{"compound": "TiMgSnTe₄", "system": "2D form", "method": "r²SCAN", "remark": "doubtful", "E_vac − EF [eV]": 5.1}
{"compound": "cubic ZnMg₃O₄", "space_group": "#215", "method": "rSCAN", "remark": "doubtful: it includes the strain energy of another functional's geometry", "mixing energy relative to ZnO and MgO in the F4̄3m structure [meV atom⁻¹]": -7.733}
{"compound": "hexagonal BiGaInI", "space_group": "#186", "system": "(101̄0) face, t_film = 13.2 Å", "method": "PBE", "mean nearest-neighbor separation [Å]": 2.961, "film thickness t from the outermost nuclear positions [Å]": 13.37, "minimum nearest-neighbour distance [Å]": 2.795}
{"compound": "HfSnS4", "space_group": "P-421m", "method": "r²SCAN", "volume [Å3/atom]": 23}
{"compound": "rock-salt NaH", "system": "(001) face, t_film = 21.5 Å", "method": "HSE06@PBE", "calculated Eg (direct) [eV]": 4.631}
{"compound": "3R graphite (C)", "system": "2D form, 2L", "method": "HSE03", "remark": "doubtful", "E_vac − EF [eV]": 4.3, "experimental value": "C (graphene, P63/mmc): work function 4.6 eV (monolayer)"}
{"compound": "GeAsSe", "system": "neutral As vacancy in a sheet, 24 atoms per supercell", "method": "PBE", "remark": "doubtful", "E_vac − EF [eV]": 4.6}
{"compound": "Ba2PtH6", "space_group": "Cmce", "system": "(110) surface, 8.2 Å film", "method": "PBEsol", "valence band maximum below the vacuum level [eV]": 3.7}